* ordered AlAs0.5Sb0.5 in P3m1: r²SCAN+D4 calculated largest gap near E_F 0.663 eV, calculated HOMO-LUMO gap 0.663 eV
* Ba3O9SrTa2 in P-3m1: DFT (PBE) calculated largest gap near E_F 3.524 eV, calculated HOMO-LUMO gap 3.524 eV
* Cs2Se (cesium selenide) in Pnma, neutral hydrogen interstitial (H_i), 24 atoms per supercell: DFT (PBE) calculated largest gap near E_F 1.111 eV, calculated HOMO-LUMO gap 0.517 eV
* ordered MoS0.5Se1.5 in P3m1, neutral selenium vacancy (V_Se) (site 1 of 3), 24 atoms per supercell: HSE03 calculated largest gap near E_F 0.328 eV, calculated HOMO-LUMO gap 0.328 eV
* O3SSn2 in R-3m: DFT (PBEsol) calculated largest gap near E_F 1.836 eV, calculated HOMO-LUMO gap 1.836 eV
* ordered In0.5Al0.5N in P3m1, neutral indium vacancy (V_In) (site 1 of 3), 36 atoms per supercell: hybrid DFT (HSE06) calculated largest gap near E_F 0.591 eV, calculated HOMO-LUMO gap 0.591 eV, cell spin magnetic moment 3 Bohr magnetons, largest local magnetic moment (spin contribution) 0.543 Bohr magnetons; vs experimental value: In0.5Al0.5N (alloy, wurtzite, P63mc): optical gap = 2.56 eV (film, sputtered on sapphire, degenerate n-type 10^20-10^21 cm-3, Burstein-Moss shifted)
* ordered HfSn0.25Ge0.25Si0.5O4 in P-4m2, neutral oxygen vacancy (V_O) (site 1 of 4), 24 atoms per supercell: DFT (PBE) calculated largest gap near E_F 1.507 eV, calculated HOMO-LUMO gap 1.507 eV
* YInO3 (yttrium indium oxide) in R32, neutral yttrium vacancy (V_Y), 30 atoms per supercell: DFT (r2SCAN) calculated largest gap near E_F 2.172 eV, calculated HOMO-LUMO gap 0.000 eV; vs experimental value: undoped YInO3 (P63cm): band gap = 3.8 eV (powder, diffuse reflectance edge)
* ordered W0.5Mo0.5S0.5Se1.5 in P3m1: hybrid DFT (HSE06) calculated largest gap near E_F 1.117 eV, calculated HOMO-LUMO gap 1.117 eV
* ZnGeN2 (zinc germanium nitride) in R3m, silicon incorporated on the nitrogen sublattice (Si_N) (next to 1 Ge and 3 Zn), at a (0001) biaxial strain of -0.8% (ordered structure's axes), site fraction 1/14: hybrid DFT (HSE06) (remark: doubtful: the moment doesn't fit the electron count, so bands are partly filled on this k-mesh) calculated largest gap near E_F 0.954 eV, calculated HOMO-LUMO gap 0.000 eV, cell spin magnetic moment 1.25 Bohr magnetons, largest local magnetic moment (spin contribution) 0.258 Bohr magnetons; vs experimental value: undoped ZnGeN2 (Pna21): band gap = 3.2 eV (powder, diffuse reflectance at room temperature)
* ordered Hf0.25Zr0.75O2 in Pmm2, fluorine incorporated on the oxygen sublattice (F_O) (site 6 of 6), 1/16 substitution: DFT (PBE) calculated largest gap near E_F 3.357 eV, calculated HOMO-LUMO gap 0.000 eV
* BeMgO2 in P3m1, neutral oxygen vacancy (V_O) (next to 3 Be and 1 Mg), 36 atoms per supercell: DFT (r2SCAN) calculated largest gap near E_F 2.956 eV, calculated HOMO-LUMO gap 2.215 eV
* ordered ZnS0.2Se0.4Te0.4 in Cm: HSE06@PBE calculated largest gap near E_F 1.257 eV, calculated HOMO-LUMO gap 1.257 eV
* beta-Ga2O3 in C2/m, F substituting for O (site 3 of 3), 1 in 18: r²SCAN+D3(BJ) calculated largest gap near E_F 2.750 eV, calculated HOMO-LUMO gap 0.000 eV; vs experimental value: undoped Ga2O3 (β, C2/m): band gap = 4.8 eV (298 K)
* La4O12Ti3 in R-3, zirconium incorporated on the lanthanum sublattice (Zr_La) (6-fold site), 1/8 substitution: DFT (PBE) calculated largest gap near E_F 2.657 eV, calculated HOMO-LUMO gap 0.000 eV; vs experimental value: La4O12Ti3 (R-3): optical gap = 3.9 eV (at an unstated temperature, from a diffuse-reflectance Tauc plot, on a powder)
* ordered CdS0.5Se0.5 in P3m1: hybrid DFT (HSE06) calculated largest gap near E_F 1.668 eV, calculated HOMO-LUMO gap 1.668 eV
* SnC in P3m1, Ga substituting for Sn (site 1 of 5), 1 in 15: HSEsol calculated largest gap near E_F 1.667 eV, calculated HOMO-LUMO gap 0.000 eV
* ordered GeS0.5Se0.5 in Pmn2_1, bromine incorporated on the selenium sublattice (Br_Se), (010) biaxial strain ε_∥ = +2.4% (ordered-cell indexing), 12.5% Br: rev-vdW-DF2 calculated largest gap near E_F 1.111 eV, calculated HOMO-LUMO gap 0.000 eV; vs experimental value: undoped GeS0.5Se0.5 (alloy, Pnma): band gap = 1.28 eV (optical absorption)
* ordered Ga0.5Al1.5O3 in R3: HSE06@PBE calculated largest gap near E_F 6.312 eV, calculated HOMO-LUMO gap 6.312 eV; vs experimental value: Ga0.5Al1.5O3 (alloy, R-3c): band gap = 7.88 eV (film, XPS energy-loss onset)
* ZnTe in P6222, neutral Te vacancy, 24-atom cell: HSE06@PBE calculated largest gap near E_F 1.060 eV, calculated HOMO-LUMO gap 1.060 eV; vs experimental value: undoped ZnTe (phase not stated): band gap = 2.26 eV (300 K, direct; zincblende and wurtzite not distinguished)
* ordered CdSe0.5Te0.5 in R3m, neutral selenium vacancy (V_Se), 28 atoms per supercell: GLLB-SC calculated largest gap near E_F 1.712 eV, calculated HOMO-LUMO gap 1.712 eV
* ordered Sc0.25Al0.25Ga0.5N in R3m, neutral gallium vacancy (V_Ga) (site 2 of 2), biaxially strained by +0.8% in the (0001) plane, cell of 32 atoms: SCAN calculated largest gap near E_F 1.277 eV, calculated HOMO-LUMO gap 0.000 eV
* La3O6Sc in Amm2, fluorine incorporated on the oxygen sublattice (F_O) (next to 5 La, 2 O and 1 Sc), doped with 16.7% fluorine: DFT (PBEsol) calculated largest gap near E_F 3.091 eV, calculated HOMO-LUMO gap 0.000 eV
* ordered PbHf0.5Ti0.5O3 in I4mm, bismuth incorporated on the lead sublattice (Bi_Pb), doped with 12.5% bismuth: DFT (r2SCAN) (remark: doubtful: the moment doesn't fit the electron count, so bands are partly filled on this k-mesh) calculated largest gap near E_F 2.551 eV, calculated HOMO-LUMO gap 0.000 eV
* Al2MgS2Se2 in I4_1md, neutral magnesium self-interstitial (Mg_i), 28 atoms per supercell: DFT (LDA) calculated largest gap near E_F 0.794 eV, calculated HOMO-LUMO gap 0.000 eV
* AlIn2P3 in P3m1, neutral indium vacancy (V_In) (site 2 of 2), 24 atoms per supercell: vdW-DF-C09 calculated largest gap near E_F 1.066 eV, calculated HOMO-LUMO gap 0.000 eV
* ordered Sn0.5Si0.5O2 in Cmmm, bismuth incorporated on the tin sublattice (Bi_Sn), 1/4 substitution: hybrid DFT (HSE06) (remark: doubtful: a missing or small moment may come from starting with too little spin, or none) calculated largest gap near E_F 1.800 eV, calculated HOMO-LUMO gap 0.000 eV, cell spin magnetic moment 0.000 Bohr magnetons, largest local magnetic moment (spin contribution) 0.000 Bohr magnetons
* ordered Ge0.875Si0.125 in P3m1, gallium incorporated on the germanium sublattice (Ga_Ge) (site 2 of 7), doped with 3.57% gallium: DFT (r2SCAN) calculated largest gap near E_F 0.220 eV, calculated HOMO-LUMO gap 0.000 eV
* Ta2O5 (tantalum pentoxide) in Cmmm: DFT (LDA) calculated largest gap near E_F 2.072 eV, calculated HOMO-LUMO gap 2.072 eV; vs experimental value: Ta2O5 (phase not stated): band gap = 3.9 eV
* ordered ZnS0.5Se0.5 in R3m: rev-vdW-DF2 calculated largest gap near E_F 1.371 eV, calculated HOMO-LUMO gap 1.371 eV
* Ba2CaMoO6 in I4/m: r²SCAN+D3(BJ) calculated largest gap near E_F 2.573 eV, calculated HOMO-LUMO gap 2.573 eV
* ordered LiTa0.5Nb0.5O3 in R3, neutral niobium vacancy (V_Nb), 40 atoms per supercell: DFT (PBEsol) calculated largest gap near E_F 2.178 eV, calculated HOMO-LUMO gap 0.000 eV